tetragonal barium metatitanate (space group P4mm), biaxially strained by +3% in the (100) plane
functional: DFT-PBEsol
lowest optical phonon frequency at Γ (imaginary shown as negative): -239.1 cm^-1

orthorhombic InAlPAs (space group Pmm2), biaxially strained by -1.5% in the (001) plane
functional: HSE06@PBE
calculated smallest direct gap: 1.852 eV

tetragonal Hf2Ag (space group I4/mmm)
functional: AM05
remark: without LO-TO splitting
maximum zone-center phonon frequency (no LO-TO splitting): 163 cm^-1

tetragonal CaCdSn2 (space group P4/mmm), +2.4% biaxial strain in (001), no Poisson relaxation
functional: PET-OMat-S (machine-learned potential)
elastic strain energy: 9.051 meV per atom
direction-averaged in-plane stress σ_ip (positive for tension): 2.137 GPa

cubic MnPtAgSn (space group F-43m)
functional: MACE-MPA-0 (machine-learned potential)
volume: 17.4 Å^3/atom

trigonal copper thiogallate (space group P3m1)
functional: DFT-PBE
volume: 19.5 Å^3/atom
lab value: CuGaS2 (I-42d): volume 18.75 Å³/atom (diffraction)

rhombohedral CsKBr2 (space group R-3m), at 2 GPa
functional: DFT-PBEsol
Hill shear modulus: 7.85 GPa
Hill Young's modulus E_H: 21.16 GPa
second-order elastic constant C11: 32.94 GPa
second-order elastic constant C12: 13.67 GPa
second-order elastic constant C13: 21.83 GPa

orthorhombic Fe4CdB4Pb (space group Cmmm)
functional: DFT-PBEsol
electronic DOS in a window of about ±0.2 eV centered on the Fermi energy: 0.599 states/eV per atom
DOS spin polarization near E_F: -3.84 %
highest spin moment of any atom: 1.107 μ_B

cubic KSF (space group Fm-3m), -1.6% [001] uniaxial strain
functional: r2SCAN+D3(BJ)
m_e*: 0.57 mₑ

rhombohedral FeAl2B6 (space group R-3m)
functional: optB88-vdW
magnetic moment per atom: 0.22 μB per atom

orthorhombic GeSi2O6 (space group C222), +1% [001] uniaxial strain
functional: DFT-PBE
elastic strain energy: 0.345 meV per atom
stress along the uniaxial loading direction (positive for tension): 0.772 GPa

face-centered cubic palladium
functional: DFT-r2SCAN
electronic DOS in a window of about ±0.2 eV centered on the Fermi energy: 2.073 states/eV per atom
mean carrier speed at the Fermi energy: 2.919 10⁵ m/s
Hill shear modulus: 42.75 GPa
Hill Young's modulus E_H: 119.2 GPa
VRH Poisson's ratio: 0.394
polycrystalline longitudinal elastic wave velocity v_l: 4.554 km s⁻¹
lab value: shear modulus 43 GPa (polycrystal, 298 K, coarse-grained, ultrasonic), Young's modulus 112 GPa, Poisson's ratio 0.39 (fcc, 298 K, annealed), longitudinal speed of sound 4.599 km/s (298 K, quasi-isotropic)

MnFe2Ni (space group P3m1)
functional: WC
remark: doubtful
calculated bandgap: 0.00 eV

tetragonal Fe5Co2Pt2Mn (space group P4/mmm)
functional: DFT-PBEsol
electronic DOS in a window of about ±0.2 eV centered on the Fermi energy: 0.910 states/eV per atom
DOS spin polarization near E_F: -23.89 %
highest spin moment of any atom: 2.732 μ_B

cubic Li2RhAl (space group F-43m)
functional: MACE-MPA-0 (machine-learned potential)
volume: 13.6 Å^3/atom
lab value: volume 13.57 Å³/atom (diffraction)

KSrCO3F (space group P-6m2), +3% biaxial strain in the (11-20) plane
functional: DFT-PBEsol
volume: 16.5 Å^3/atom
lab value: unstrained KSrCO3F (P-6m2): volume 16.07 Å³/atom (293 K, diffraction)